Calculated properties

SevenNet-l3i5 (machine-learned potential) run on niobium monoarsenide (NbAs) (I41md, no. 109) finished: elastic constant C44 = 73.72 GPa, Poisson's ratio (Hill average) = 0.323, longitudinal speed of sound in a polycrystal = 5.918 km/s, transverse speed of sound in a polycrystal = 3.024 km/s, elastic Debye temperature = 386.0 K [experiment: Debye temperature = 450 K (Weyl semimetal phase, single crystal, calorimetric, thermal relaxation calorimetry)]
SevenNet-0 (machine-learned potential) run on rutile tin(IV) oxide finished: elastic constant C44 = 74.27 GPa, Poisson's ratio (Hill average) = 0.300, longitudinal speed of sound in a polycrystal = 6.397 km/s, transverse speed of sound in a polycrystal = 3.418 km/s, elastic Debye temperature = 488.5 K [experiment: C44 = 103.7 GPa (single crystal), Poisson's ratio = 0.291 (polycrystal, 293 K), longitudinal speed of sound = 7.02 km/s (rutile), transverse speed of sound = 3.4 km/s (cassiterite, mean value for mineral), Debye temperature = 570 K]
MACE-MPA-0 (machine-learned potential) run on Cu3In2ScO6 (P-3m1) finished: elastic constant C44 = 15.75 GPa, Poisson's ratio (Hill average) = 0.366, longitudinal speed of sound in a polycrystal = 5.409 km/s, transverse speed of sound in a polycrystal = 2.485 km/s, elastic Debye temperature = 346.4 K
GGA-PBEsol run on indium monophosphide (InP) (P63mc, no. 186), on the lattice of InAs finished: elastic constant C44 = 25.79 GPa, Poisson's ratio (Hill average) = 0.193, longitudinal speed of sound in a polycrystal = 4.306 km/s, transverse speed of sound in a polycrystal = 2.656 km/s, elastic Debye temperature = 287.1 K [experiment: unstrained InP (F-43m): Poisson's ratio = 0.292 (isotropic average of measured elastic constants), transverse speed of sound = 3.08 km/s, Debye temperature = 425 K; unstrained InP (zincblende, F-43m): longitudinal speed of sound = 5.13 km/s (300 K)]
PET-OMAD-S (machine-learned potential) run on IrRhPt6 (P-6m2, no. 187) finished: elastic constant C44 = 33.08 GPa, Poisson's ratio (Hill average) = 0.393, longitudinal speed of sound in a polycrystal = 4.242 km/s, transverse speed of sound in a polycrystal = 1.782 km/s, elastic Debye temperature = 244.6 K
PET-OMat-S (machine-learned potential) run on SrZrNi10 (P6/mmm) finished: elastic constant C44 = 68.03 GPa
MACE-MPA-0 (machine-learned potential) run on Cu4SSeTe2 (P3m1) finished: elastic constant C44 = 12.64 GPa, Poisson's ratio (Hill average) = 0.400, longitudinal speed of sound in a polycrystal = 3.528 km/s, transverse speed of sound in a polycrystal = 1.439 km/s, elastic Debye temperature = 171.9 K
SevenNet-l3i5 (machine-learned potential) run on Ge3Sn3N8 (R-3m, no. 166) finished: elastic constant C44 = 96.39 GPa, Poisson's ratio (Hill average) = 0.261, Vickers hardness (empirical estimate) = 15.52 GPa, longitudinal speed of sound in a polycrystal = 6.842 km/s, transverse speed of sound in a polycrystal = 3.892 km/s, elastic Debye temperature = 562.7 K
PET-OMAD-S (machine-learned potential) run on Sc8AlInN10 (R-3m, no. 166) finished: elastic constant C44 = 122.1 GPa, Poisson's ratio (Hill average) = 0.212, longitudinal speed of sound in a polycrystal = 8.816 km/s, transverse speed of sound in a polycrystal = 5.328 km/s, elastic Debye temperature = 788.6 K
LDA run on In2PAs (P-4m2, no. 115) (remark: doubtful) finished: elastic constant C44 = 38.28 GPa, Poisson's ratio (Hill average) = 0.299, Vickers hardness (empirical estimate) = 4.370 GPa, longitudinal speed of sound in a polycrystal = 4.362 km/s, transverse speed of sound in a polycrystal = 2.335 km/s, elastic Debye temperature = 261.3 K
EAM (force field) run on CoAgCu (P3m1, no. 156) finished: elastic constant C44 = 33.84 GPa, Poisson's ratio (Hill average) = 0.368, longitudinal speed of sound in a polycrystal = 4.458 km/s, transverse speed of sound in a polycrystal = 2.037 km/s, elastic Debye temperature = 285.7 K
MACE-MPA-0 (machine-learned potential) run on ScGaN2 (R-3m, no. 166) finished: elastic constant C44 = 93.91 GPa
rev-vdW-DF2 run on CdS (P3221), on the lattice of HgS finished: elastic constant C44 = 21.76 GPa, Poisson's ratio (Hill average) = 0.309 [experiment: unstrained CdS (P63mc): Poisson's ratio = 0.364 (isotropic average of measured elastic constants)]
PET-OMAD-S (machine-learned potential) run on In2AsSb (P-4m2), on the lattice of In2PSb finished: elastic constant C44 = 29.10 GPa, Poisson's ratio (Hill average) = 0.342, longitudinal speed of sound in a polycrystal = 3.879 km/s, transverse speed of sound in a polycrystal = 1.903 km/s, elastic Debye temperature = 205.4 K
Stillinger-Weber (force field) run on wurtzite cadmium(II) telluride (P63mc, no. 186), started as Cmc21 finished: elastic constant C44 = 14.13 GPa, energy relative to the wurtzite structure = 0.00 meV/atom, Poisson's ratio (Hill average) = 0.269, longitudinal speed of sound in a polycrystal = 2.894 km/s, transverse speed of sound in a polycrystal = 1.628 km/s, elastic Debye temperature = 165.8 K [experiment: CdTe (F-43m): longitudinal speed of sound = 3.08 km/s; CdTe (cubic, F-43m): Debye temperature = 162 K (300 K); CdTe (zincblende, F-43m): Poisson's ratio = 0.41, transverse speed of sound = 1.7 km/s (300 K)]
PET-OMAD-S (machine-learned potential) run on Be2Hf2AlSb (P-6m2) finished: elastic constant C44 = 95.48 GPa, Poisson's ratio (Hill average) = 0.264, longitudinal speed of sound in a polycrystal = 4.660 km/s, transverse speed of sound in a polycrystal = 2.638 km/s, elastic Debye temperature = 345.8 K
PET-OMAD-S (machine-learned potential) run on anatase TiO2 (I41/amd) finished: elastic constant C44 = 38.42 GPa, Poisson's ratio (Hill average) = 0.370, longitudinal speed of sound in a polycrystal = 8.194 km/s, transverse speed of sound in a polycrystal = 3.718 km/s, elastic Debye temperature = 556.2 K [experiment: TiO2 (phase not stated): Poisson's ratio = 0.268 (single crystal); TiO2 (rutile, P42/mnm): longitudinal speed of sound = 9.26 km/s (polycrystal, Hill average from single-crystal data), transverse speed of sound = 5.138 km/s (single crystal, 298 K, Hill average from single-crystal constants, ultrasonic pulse), Debye temperature = 752 K (350 to 700 K, calorimetric, average from high-temperature heat capacity, heat capacity Debye fit)]
PET-OMAD-S (machine-learned potential) run on Tl5Sb4Bi (I-4m2, no. 119) finished: elastic constant C44 = 20.14 GPa
MACE-MPA-0+D3(BJ) (machine-learned potential) run on Al3GaS6 (R3, no. 146) finished: elastic constant C44 = 35.87 GPa, Poisson's ratio (Hill average) = 0.316, longitudinal speed of sound in a polycrystal = 6.987 km/s, transverse speed of sound in a polycrystal = 3.623 km/s, elastic Debye temperature = 466.5 K
GGA-PBEsol run on SiSn (P63mc, no. 186) finished: elastic constant C44 = 30.58 GPa, Poisson's ratio (Hill average) = 0.244, Vickers hardness (empirical estimate) = 5.804 GPa, longitudinal speed of sound in a polycrystal = 5.004 km/s, transverse speed of sound in a polycrystal = 2.910 km/s, elastic Debye temperature = 321.0 K
rVV10 run on CdI2-type stannic selenide finished: elastic constant C44 = 8.87 GPa
SevenNet-l3i5 (machine-learned potential) run on FePt2Ni (P-6m2) finished: elastic constant C44 = 63.88 GPa, Poisson's ratio (Hill average) = 0.402, longitudinal speed of sound in a polycrystal = 4.957 km/s, transverse speed of sound in a polycrystal = 2.009 km/s, elastic Debye temperature = 284.0 K
MACE-MPA-0 (machine-learned potential) run on MoB2 (P63/mmc) finished: elastic constant C44 = 176.4 GPa, Poisson's ratio (Hill average) = 0.257, longitudinal speed of sound in a polycrystal = 9.247 km/s, transverse speed of sound in a polycrystal = 5.285 km/s, elastic Debye temperature = 832.3 K [experiment: MoB2 (phase not stated): Debye temperature = 534 K (calorimetric, low-temperature heat capacity)]
PET-OMat-S (machine-learned potential) run on YGa2N3 (P3m1, no. 156) (remark: doubtful: the cell is unstable against strain in DFT) finished: elastic constant C44 = 16.79 GPa, Poisson's ratio (Hill average) = 0.349
LDA run on WZrS4 (P-6m2, no. 187) finished: elastic constant C44 = 10.87 GPa
GFN1-xTB (tight binding) run on Al2PAs (P-4m2, no. 115) finished: elastic constant C44 = 42.56 GPa, Poisson's ratio (Hill average) = 0.295, Vickers hardness (empirical estimate) = 4.937 GPa, longitudinal speed of sound in a polycrystal = 6.039 km/s, transverse speed of sound in a polycrystal = 3.254 km/s, elastic Debye temperature = 389.0 K
GGA-PBEsol run on Ca3Ag3PSb2 (P-6, no. 174), on the lattice of Ca3Ag3PAs2 (remark: doubtful) finished: elastic constant C44 = 60.93 GPa, Poisson's ratio (Hill average) = 0.293, longitudinal speed of sound in a polycrystal = 5.026 km/s, transverse speed of sound in a polycrystal = 2.719 km/s, elastic Debye temperature = 332.3 K
PET-MAD-S 1.6 (machine-learned potential) run on TaNbN2 (P-6m2, no. 187) finished: elastic constant C44 = 187.8 GPa, Poisson's ratio (Hill average) = 0.210, longitudinal speed of sound in a polycrystal = 6.525 km/s, transverse speed of sound in a polycrystal = 3.955 km/s, elastic Debye temperature = 591.7 K
GGA-PBE run on titanium(III) nitride (TiN) (Fm-3m, no. 225), on the lattice of HfN finished: elastic constant C44 = 128.9 GPa, Poisson's ratio (Hill average) = 0.154, longitudinal speed of sound in a polycrystal = 7.281 km/s, transverse speed of sound in a polycrystal = 4.657 km/s, elastic Debye temperature = 671.9 K [experiment: unstrained TiN (cubic, Fm-3m): Poisson's ratio = 0.19; unstrained TiN (rock-salt (B1), Fm-3m): Debye temperature = 636 K]
PET-OMat-S (machine-learned potential) run on CoAg2Cu (P-6m2, no. 187) finished: elastic constant C44 = 31.05 GPa, Poisson's ratio (Hill average) = 0.360, longitudinal speed of sound in a polycrystal = 4.173 km/s, transverse speed of sound in a polycrystal = 1.950 km/s, elastic Debye temperature = 266.6 K
MACE-MPA-0 (machine-learned potential) run on LaTiO2Se (P4/mmm, no. 123) finished: elastic constant C44 = 7.01 GPa, Poisson's ratio (Hill average) = 0.370
r²SCAN run on Ga3InSb4 (P3m1, no. 156) (remark: doubtful) finished: elastic constant C44 = 23.18 GPa, Poisson's ratio (Hill average) = 0.270, Vickers hardness (empirical estimate) = 3.949 GPa, longitudinal speed of sound in a polycrystal = 3.872 km/s, transverse speed of sound in a polycrystal = 2.174 km/s, elastic Debye temperature = 230.7 K